Within GGA-PBEsol, WMo (Cmmm) (+2.4% biaxial strain in the (100) plane, other dimensions held) is found to have a lowest zone-center optical phonon frequency (negative if imaginary) of 132.6 cm^-1.

Within GGA-PBE, NbTaLiAgO6 (R3, rhombohedral) (+2% uniaxial strain along [0001]) (remark: doubtful) is found to have an effective mass of electrons of 1.80 mₑ.

Within GGA-PBEsol, Fe4Co3Ni (Im-3m) is found to have a lowest zone-center optical phonon frequency (negative if imaginary) of -58.45 cm^-1.

Within HSE06@PBE, Tl6PSbO6 (Cm) is found to have a theoretical smallest valence-to-conduction band gap at the same k-point of 1.520 eV.

Within GGA-PBEsol, CuCo2S4 (copper cobalt sulfide) (Fd-3m, cubic) (at 10 GPa) is found to have an electronic DOS in a window of about ±0.4 eV centered on the Fermi energy of 0.419 states/eV per atom.

Within MACE-MPA-0+D3(BJ) (machine-learned potential), Mg3Zn2O5 (R-3m) (+1.5% uniaxial strain along [0001]) is found to have a strain energy E_s of 1.832 meV per atom and a uniaxial stress (tension positive) of 4.122 GPa.

As measured, unstrained MoN (P63mc) has a volume of 10.01 Å³/atom (diffraction). Within MACE-MPA-0 (machine-learned potential), NiAs-type molybdenum mononitride (P63/mmc, hexagonal) (-1% uniaxial strain along [1-100]) is found to have a volume per atom of 9.9 Å³ per atom.

Co7Sm2B3 (P6/mmm, hexagonal) was studied in GGA-PBE, where its enthalpy of formation equals -0.34 eV atom⁻¹.

Within PET-OMat-S (machine-learned potential), Ru2ScY4Mg (R-3m, rhombohedral) is found to have a lowest zone-center optical phonon frequency (negative if imaginary) of -61.07 cm^-1.

Zn6S5Se (P3m1, trigonal) (-3% biaxial strain in the (0001) plane) was studied in SevenNet-l3i5 (machine-learned potential), where its strain energy E_s equals 16.50 meV per atom and its ⟨σ_∥⟩ (tension positive) equals -4.387 GPa.

TiSiO4 (titanium orthosilicate) (P63mc, hexagonal) was studied in GGA-PBE, where its density equals 1.850 g cm⁻³, its mean nearest-neighbour distance equals 1.662 Å, its unit-cell edge length a equals 5.624 Å, its unit cell dimension c equals 9.171 Å and its average of the 4 shortest interatomic distances from the Ti site equals 1.810 Å.

When unstrained GaPO4 (P3121) is measured, the volume is 12.60 Å³/atom (173 K, diffraction). alpha-gallium(III) phosphate (-1.2% biaxial strain in the (0001) plane) was studied in SevenNet-0 (machine-learned potential), where its volume per atom equals 13.4 Å³ per atom.

A sheet of VO2 was studied in GGA-PBE, where its enthalpy of formation equals -2.09 eV atom⁻¹.

GaIn2YP4 (Pmm2, orthorhombic) was studied in MACE-MPA-0 (machine-learned potential), where its lowest zone-center optical phonon frequency (negative if imaginary) equals -110.3 cm^-1.

A two-dimensional (2D) nanosheet of HfSe2 (hafnium(IV) selenide) was studied in r²SCAN, where its theoretical E_g equals 0.83 eV.

ordered AlP0.5Sb0.5 (P-4m2, tetragonal) (+2.4% uniaxial strain along [100]) was studied in PBE+D3 (remark: without LO-TO splitting), where its top zone-centre optical mode equals 380 cm^-1.